DFT results

BC8 C by PBEsol -> G_Hill 533.1 GPa, VRH Young's modulus 1114 GPa, energy relative to the P63/mmc phase 667.9 meV/atom, Poisson's ratio νH in the Hill approximation 0.045, HV (empirical estimate) 80.49 GPa; vs measured: C (diamond, Fd-3m): shear modulus 534 GPa (natural diamond), Young's modulus 1200 GPa (298 K), Poisson's ratio 0.07 (indenter), hardness 8000 kgf/mm²
orthorhombic hafnium vanadium nitride (Hf₃V₂N₅) (space group Immm) by MACE-MPA-0 (machine-learned potential) -> formation energy -1.49 eV atom⁻¹
PbMnCl₂I₂, nanosheet by HSE03 -> VBM depth below vacuum 6.60 eV
rhombohedral Sb (space group R-3m), +2.25% biaxial strain in the (0001) plane by PET-MAD-S 1.6 (machine-learned potential) (remark: without LO-TO splitting) -> highest phonon wavenumber at q = 0 (without LO–TO splitting) 154 cm-1; vs measured: unstrained Sb (rhombohedral beta-phase (grey arsenic type), R-3m): highest zone-centre phonon 149.2 cm⁻¹ (Raman spectroscopy)
tetragonal intermetallic AgCuAl₆ (space group P4/mmm), +1.6% isotropic strain within the (001) plane by PET-OMAD-S (machine-learned potential) -> V/N 15.7 A^3/atom
hexagonal ordered W₀.₅Mo₀.₅PBr (space group P6̄m2) by rev-vdW-DF2 -> cell length a 3.225 angstrom, unit-cell parameter c 12.41 angstrom, volumetric mass density 7.448 g/cm3, ⟨dNN⟩ 2.551 angstrom
orthorhombic titanium oxide (TiO₂) (space group Pnma), -1.5% isotropic strain within the (001) plane by PET-OMat-S (machine-learned potential) -> strain energy per atom 0.842 meV/atom, direction-averaged in-plane stress σip (positive for tension) -0.532 GPa
rhombohedral magnesium tin oxide (Mg₂Sn₃O₅) (space group R3m) by PBEsol -> V/N 15.2 A^3/atom
monoclinic HfSnTe₂Se₂ (space group C2), +1.5% axial strain in the [100] direction by r2SCAN -> electron band mass 0.54 m_e
monoclinic lanthanum yttrium scandium oxide (La₂YScO₆) (space group Pm) by SevenNet-l3i5 (machine-learned potential) -> B0 50 GPa
Bi₂InSbTe₆, nanosheet by PBE (remark: doubtful) -> VBM depth below vacuum 5.15 eV
tetragonal zinc copper oxide (ZnCuO₂) (space group P4mm), keeping the ZnSnO₂ lattice by rev-vdW-DF2 (remark: doubtful) -> DOS within ~0.2 eV of EF 0.264 states/eV per atom